Q: What does PBEsol give for Cs2Pb2Br3I3 (Pmmm)?
A: The lowest zone-center optical phonon frequency (negative if imaginary) is -25.24 cm^-1.

Task: estimate the r2SCAN result for Na2VO3 (Cmc21) (on the lattice of Na2SiO3).
Answer: magnetic moment 0.17 Bohr magnetons per atom

Task: estimate the MACE-MPA-0 (machine-learned potential) result for Ruddlesden–Popper Ba3Sn2O7.
Answer: modulus of rigidity (Hill average) 60.95 GPa, Young's modulus E in the Hill approximation 154.5 GPa, ω_max(Γ) of the simulation cell 667.2 cm^-1, Poisson's ratio (Hill) 0.267, longitudinal sound velocity vl (polycrystalline) 5.403 km/s and aggregate shear-wave velocity VS 3.045 km/s

In experiments on BaCuBi (P63/mmc) at ambient pressure, the volume is 30.43 Å³/atom (diffraction).
Task: estimate the r2SCAN result for BaCuBi (P63/mmc) (at 1 GPa).
Answer: cell volume per atom 30.2 Å³/atom

Task: estimate the SevenNet-l3i5 (machine-learned potential) result for a two-dimensional crystal of NbSe2 (on the lattice of MoSe2).
Answer: lowest zone-center optical phonon frequency (negative if imaginary) 124.8 cm^-1

Task: estimate the PBEsol result for LiCu4PAs2 (P4/mmm) (at 4 GPa).
Answer: cell volume per atom 17.9 Å³/atom

Q: What does GW (G0W0 from PBE) give for LuTaO4 (P-4m2) (remark: doubtful)?
A: The calculated E_gap is 2.31 eV.

Task: estimate the PBE result for IrMoO5 (Amm2) (-0.8% biaxial strain in the (001) plane).
Answer: cell volume per atom 13.1 Å³/atom

Task: estimate the r2SCAN result for Cd3ZnS3Se (Pm) (+2.25% uniaxial strain along [010]).
Answer: calculated Eg (direct) 1.625 eV

Task: estimate the rev-vdW-DF2 result for ordered GeS0.25Se0.75 (Pm).
Answer: cell volume per atom 23.0 Å³/atom

Task: estimate the PBE+D3(BJ) result for Sn2PtS6 (P-3m1).
Answer: elastic modulus C33 29.99 GPa, elastic modulus C44 14.43 GPa and Poisson's ratio (Hill) 0.236

Task: estimate the PET-OMAD-S (machine-learned potential) result for Zr3Ni3Sb4 (I-43d) (remark: without LO-TO splitting).
Answer: highest Γ-point phonon frequency 278 cm^-1